Calculated properties

compound & space group & case & theory & volume [Å³ per atom] & expt. \\
\hline
Al₄P₃As & Cm, no. 8 & - & r²SCAN & 21.0 & - \\
Ga₃AlB₂N₆ & Cm, no. 8 & - & GGA-PBEsol & 9.3 & - \\
Sc7Cl10 & C2/m & -1% biaxial strain in the (001) plane & SevenNet-l3i5 (machine-learned potential) & 26.0 & unstrained Sc7Cl10 (C2/m): volume 23.71 Å³/atom (diffraction) \\
GaAlP2 & P3m1 & -0.75% uniaxial strain along [11-20] & GFN1-xTB (tight binding) & 21.9 & - \\